Crystal; Space group; System; Functional; Remark; Result; experiment
PtGa2; I4/mcm; -; r2SCAN; -; DOS within ~0.2 eV of EF 0.372 states/eV per atom; -
rock-salt PbSe; Fm-3m; -0.8% biaxial strain in the (001) plane; PBE; -; "D_calc 8.042 g/cc; mean nearest-neighbour (NN) spacing 3.081 Å; shortest Se–X distance (X in the first shell) 3.081 Å; first-shell Se bond distance (max.) 3.112 Å; out-of-plane strain normal to (001) 0.171 %"; unstrained PbSe (NaCl type, Fm-3m): density 8.273 g/cm³ (X-ray density from lattice constant)
W3Mo5N8; C2/m; -; PBEsol; doubtful: the cells may differ in a second way, such as a distortion that only some of them made, so their differences needn't come from the stated change; DOS within ~0.4 eV of EF 0.440 states/eV per atom; -
ZnCl2; Pnnm; -; PET-MAD-S 1.6 (machine-learned potential); -; enthalpy of formation -1.3 eV atom⁻¹; ZnCl2 (tetragonal): formation enthalpy -415.1 kJ/mol (298 K)
fcc elemental silver; -; -; EAM (force field); -; V/N 17 A^3/atom; volume 16.87 Å³/atom (diffraction)
antifluorite Mg2Sn; Fm-3m; on the lattice of Mg2Pb; MACE-MPA-0 (machine-learned potential); -; "polycrystalline shear modulus in the Voigt-Reuss-Hill approximation 17.45 GPa; Hill-averaged Young's modulus 43.98 GPa; c11 49.80 GPa; c12 20.95 GPa; c44 19.81 GPa; Poisson's ratio from the Hill-averaged bulk and shear moduli 0.260"; unstrained Mg2Sn (Fm-3m): shear modulus 34.2 GPa (Voigt average from measured stiffnesses), C11 82 GPa, C12 20.8 GPa (sound velocities), C44 36.6 GPa (sound velocities)
TaVSe2Te2; P-6m2; on the lattice of TaNbSe2Te2; LDA; -; "DOS within ~0.2 eV of EF 0.984 states/eV per atom; spin polarisation in the vicinity of the Fermi level -24.86 %; maximum atom-resolved spin moment 0.777 μB"; -
wurtzite GaP; P63mc; -1% biaxial strain in the (10-10) plane; PBEsol; -; "unit cell dimension c 6.252 Å; D_calc 4.228 g/cc; mean nearest-neighbour (NN) spacing 2.339 Å; shortest Ga–X distance (X in the first shell) 2.339 Å; first-shell Ga bond distance (max.) 2.347 Å; out-of-plane strain normal to (10-10) 0.569 %"; "GaP (P63mc): a = 3.839, c = 6.34 Å (nanostructure, powder X-ray diffraction); unstrained GaP (F-43m): density 4.13 g/cm³ (theoretical density)"
InGaTe2; I4/mcm; +2.4% biaxial strain in the (001) plane; CHGNet 0.3.0 (machine-learned potential); -; lowest optical phonon frequency at Γ (imaginary shown as negative) -38.62 1/cm; -
fluorite-type purple gold; -; +0.75% uniaxial strain along [001]; PET-OMat-S (machine-learned potential); -; V/N 18 A^3/atom; unstrained AuAl2 (Fm-3m): volume 18.00 Å³/atom (diffraction)
CdZn2HgSe2Te2; Cmm2; +6.75% shear strain between [010] and [100]; Stillinger-Weber (force field); -; "strain energy 7.693 meV/atom; shear component of the stress tensor 1.298 GPa"; -
Ba2TiSnO6; P4/mmm; +0.75% biaxial strain in the (001) plane; PBE; -; "strain energy 1.304 meV/atom; mean in-plane stress σ∥ (positive = tensile) 2.111 GPa"; -
AlB3As4; P-43m; -3% biaxial strain in the (001) plane; HSE06; doubtful: it includes the strain energy of another functional's geometry; strain energy 29.89 meV/atom; -
Hf4S5SeTe2; P3m1; at 2 GPa; rev-vdW-DF2; -; DOS within ~0.4 eV of EF 0.415 states/eV per atom; -
Pt3NiAl4; R3; -; PBE; -; "unit-cell parameter a 6.879 Å; unit cell dimension c 8.407 Å; D_calc 10.87 g/cc; mean nearest-neighbour (NN) spacing 2.534 Å"; -
antimony sulfide; Pnma; -; PBE+D3(BJ); -; lowest optical phonon frequency at Γ (imaginary shown as negative) 26.05 1/cm; -
Nb3MoRu4; Pmmm; at 5 GPa; r2SCAN; -; DOS within ~0.2 eV of EF 1.065 states/eV per atom; -
Ba2ZrTiO6; P4/mmm; at 16 GPa; r2SCAN; -; reciprocal of the direction-averaged inverse hole effective mass 1.216 m_0; -
WNbS3Te; P-6m2; -; PBE+D3(BJ); -; "unit-cell parameter a 3.247 Å; unit cell dimension c 25.37 Å; D_calc 7.176 g/cc; mean nearest-neighbour (NN) spacing 2.528 Å; shortest Nb–X distance (X in the first shell) 2.453 Å; first-shell Nb bond distance (max.) 2.802 Å"; -
Ag2CoCrF7; Imma; -; PBE+U; -; enthalpy of formation -2.2 eV atom⁻¹; -
VGe2Sb; R3m; -; PBEsol; -; V/N 19 A^3/atom; -
Li2GaAlGe2; Ima2; -; PET-OMat-S (machine-learned potential); -; bulk modulus B 61 GPa; -
FeSb2S4; Pnma; at 9 GPa; PBEsol; doubtful; "first-shell Fe bond distance (max.) 2.292 Å; volume change -10.13 %"; -
V2TaMoP4; P-6m2; -1% biaxial strain in the (0001) plane; PBE; -; "DOS within ~0.4 eV of EF 0.402 states/eV per atom; strain energy 2.551 meV/atom; mean in-plane stress σ∥ (positive = tensile) -2.795 GPa"; -
HZO; P-4m2; -3% biaxial strain in the (100) plane; r2SCAN; -; "average high-frequency dielectric constant 4.968; long-wavelength index of refraction (isotropic average) 2.229"; -
Al4P3As; Amm2; -; PBEsol; -; conduction-band effective mass 0.30 m_0; -
CaBi2SnO6; R-3; -0.75% biaxial strain in the (0001) plane; AM05; -; conduction-band effective mass 0.55 m_0; -
BaPd2Sb2; P4/mmm; -2% biaxial strain in the (001) plane; CHGNet 0.3.0 (machine-learned potential); -; V/N 26 A^3/atom; -
MnAu2; I4/mmm; -; PBEsol; -; enthalpy of formation -0.1 eV atom⁻¹; -
In6Se5S; -; sheet, +1.2% biaxial strain in its plane; HSE06@PBE; -; calculated minimum direct band gap 2.288 eV; -
CuPd5P2As2; Fmm2; -1.2% biaxial strain in the (010) plane; PBEsol; -; "unit-cell parameter a 7.591 Å; lattice parameter b 8.359 Å; unit cell dimension c 10.86 Å; D_calc 7.782 g/cc; mean nearest-neighbour (NN) spacing 2.358 Å; shortest Cu–X distance (X in the first shell) 2.346 Å"; -
MgCd2ZnO4; P3m1; -0.5% biaxial strain in the (11-20) plane; PBE; -; conduction-band effective mass 0.11 m_0; -